Within r²SCAN+D3(BJ), LiNaSO4 (No. 82) is found to have a wavenumber of the lowest-lying optical phonon at the Brillouin zone centre (negative if imaginary) of 104.5 cm⁻¹, a mean electronic dielectric constant ε∞ of 2.083, a n∞ (orientational average) of 1.443 and a birefringence (ne − no) of 0.002. Experiment gives LiNaSO4 (trigonal 3m, P31c) a refractive index of 1.49 (in the basal plane).

Within PET-OMAD-S (machine-learned potential), PdPt3Zn4 (No. 123) (constrained to the PdAu3Zn4 lattice) is found to have a wavenumber of the lowest-lying optical phonon at the Brillouin zone centre (negative if imaginary) of 49.80 cm⁻¹.

calcium fluoride (CaF2) (No. 225) (+2% strain along the [110] axis, no transverse cell relaxation) was studied in r²SCAN+D4, where its wavenumber of the lowest-lying optical phonon at the Brillouin zone centre (negative if imaginary) equals 242.0 cm⁻¹, its mean electronic dielectric constant ε∞ equals 2.183 and its n∞ (orientational average) equals 1.477. As measured, unstrained CaF2 (Fm-3m) has a refractive index of 1.434 (at 589 nm). As measured, unstrained CaF2 (fluorite, Fm-3m) has an electronic permittivity of 2.05 (300 K, FT-IR reflectivity and transmittance with Lorentz fit).

Within DFT (PBEsol), CaLiYIn (No. 216) (constrained to the CaLiScIn lattice) is found to have a wavenumber of the lowest-lying optical phonon at the Brillouin zone centre (negative if imaginary) of 132.6 cm⁻¹.

Within PET-OMat-S (machine-learned potential), ordered Sn0.5Ge2.5C (No. 35) (under 6 GPa pressure) (remark: doubtful: it relaxed to a cell whose proportions differ from the given one's by over 8%) is found to have a wavenumber of the lowest-lying optical phonon at the Brillouin zone centre (negative if imaginary) of 67.02 cm⁻¹.

Within DFT (PBEsol), MgGaAlSeS2Te (P1) (+1.6% biaxial strain in the (001) plane) is found to have a wavenumber of the lowest-lying optical phonon at the Brillouin zone centre (negative if imaginary) of 70.70 cm⁻¹, a mean electronic dielectric constant ε∞ of 6.229 and a n∞ (orientational average) of 2.496.

Within DFT (PBEsol), ordered Hg0.25Zn0.75S0.75Te0.25 (No. 156) is found to have a wavenumber of the lowest-lying optical phonon at the Brillouin zone centre (negative if imaginary) of 29.61 cm⁻¹.

Within vdW-DF3-opt1, SrMg2PAs (P3m1) is found to have a wavenumber of the lowest-lying optical phonon at the Brillouin zone centre (negative if imaginary) of 115.9 cm⁻¹.

Within DFT (r2SCAN), Y2PbSnO6 (No. 148) is found to have a wavenumber of the lowest-lying optical phonon at the Brillouin zone centre (negative if imaginary) of 64.64 cm⁻¹, an orientation-averaged phonon thermal conductivity at 300 K of 3.063 W m⁻¹ K⁻¹, a κL (⊥ c, 300 K) of 3.092 W m⁻¹ K⁻¹ and a κl,avg (300 K, no isotope scattering) of 3.067 W m⁻¹ K⁻¹.

Cs5AgCl4 (No. 139) (-1.6% axial strain in the [001] direction) was studied in hybrid DFT (HSE06), where its wavenumber of the lowest-lying optical phonon at the Brillouin zone centre (negative if imaginary) equals 15.85 cm⁻¹.

Within hybrid DFT (HSE06), LiVCoAl (No. 216) ((001) in-plane biaxial strain of +2.4%, no out-of-plane cell relaxation) is found to have a wavenumber of the lowest-lying optical phonon at the Brillouin zone centre (negative if imaginary) of 198.3 cm⁻¹.

Ag3VTe4 (No. 215) (+1% biaxial strain parallel to (110)) was studied in DFT (PBEsol), where its wavenumber of the lowest-lying optical phonon at the Brillouin zone centre (negative if imaginary) equals 36.05 cm⁻¹.

Within DFT (PBEsol), ordered Ga0.5Al0.5P (No. 115) (-0.8% biaxial strain parallel to (110)) is found to have a wavenumber of the lowest-lying optical phonon at the Brillouin zone centre (negative if imaginary) of 90.08 cm⁻¹, an orientation-averaged phonon thermal conductivity at 300 K of 39.81 W m⁻¹ K⁻¹, a κL (⊥ c, 300 K) of 44.70 W m⁻¹ K⁻¹, a c-axis lattice thermal conductivity at 300 K of 30.02 W m⁻¹ K⁻¹ and a κl,avg (300 K, no isotope scattering) of 40.87 W m⁻¹ K⁻¹.

NbBrCl (No. 156) (constrained to the VBrCl lattice) was studied in rVV10 (remark: doubtful: a missing or small moment may come from starting with too little spin, or none), where its wavenumber of the lowest-lying optical phonon at the Brillouin zone centre (negative if imaginary) equals 159.6 cm⁻¹.

LiAgIn2 (Fm-3m) was studied in hybrid DFT (HSE06), where its wavenumber of the lowest-lying optical phonon at the Brillouin zone centre (negative if imaginary) equals 94.48 cm⁻¹.

Within rVV10, C4N6 (No. 64) (under 6 GPa pressure) is found to have a wavenumber of the lowest-lying optical phonon at the Brillouin zone centre (negative if imaginary) of 89.56 cm⁻¹.